## SnSiO4 (P2_1/c, monoclinic)
DFT (PBE) results
volume: 10.1 Å³/atom

## WCo3Si4 (R3)
optB88-vdW results
remark: doubtful: it includes the strain energy of another functional's geometry
formation energy: -0.25 eV/atom

## monoclinic lanthanum tantalate (P2_1/c, monoclinic), uniaxial ε_[010] = +1%, ε⊥ = 0
DFT-LDA results
computed band gap: 3.40 eV

## ScCu2 (I4/mmm, tetragonal)
PET-OMAD-S (machine-learned potential) results
lowest optical phonon at the zone centre (negative if imaginary): 163.3 cm⁻¹

## MgHfTa2O8 (P2, monoclinic), fixed MgTiTa2O8 cell
MACE-MPA-0 (machine-learned potential) results
shear modulus (Hill average): 78.96 GPa
Young's modulus (Hill average): 207.2 GPa
Poisson's ratio (Hill average): 0.312
longitudinal speed of sound in a polycrystal: 5.856 km/s
transverse speed of sound in a polycrystal: 3.061 km/s
elastic Debye temperature: 453.3 K

## 6H-zinc sulphide, uniaxial [0001] strain of -3%
PET-OMAD-S (machine-learned potential) results
energy relative to the unstrained cell: 6.651 meV/atom
uniaxial stress, positive in tension: -3.650 GPa

## ZnGa2S2Se2 (C2, monoclinic)
DFT (PBEsol) results
formation energy: -0.68 eV/atom

## GaAlP2 (P3m1, trigonal), pressurized to 20 GPa
DFT-LDA results
lattice constant a: 3.608 Å
lattice constant c: 5.978 Å
density: 3.909 g/cm³
mean distance to the nearest neighbour: 2.218 Å
shortest distance from Al to its first shell of neighbours: 2.219 Å
longest distance from Al to its first shell of neighbours: 2.232 Å

## VN (P4/nmm)
DFT (PBE) results
lattice constant a: 2.877 Å
lattice constant c: 4.232 Å
density: 6.158 g/cm³
mean distance to the nearest neighbour: 2.044 Å
shortest distance from N to its first shell of neighbours: 2.044 Å
longest distance from N to its first shell of neighbours: 2.177 Å
experimental value: VN (cubic, Fm-3m): density = 6.11 g/cm³

## tetratantalum hafnium pentacarbide (C2/m, monoclinic), +3% shear deformation between [010] and [001]
optB88-vdW results
density of states within about 0.2 eV of the Fermi level: 0.278 states/eV per atom

## stannite-type CZTS, +0.75% equibiaxial strain in (110)
DFT (PBEsol) results
volume: 19.6 Å³/atom
experimental value: unstrained Cu2ZnSnS4 (I-4): volume = 20.02 Å³/atom (293 K, diffraction)

## LiAg3Cl4 (C2/m, monoclinic)
DFT (PBE) results
bulk modulus: 39 GPa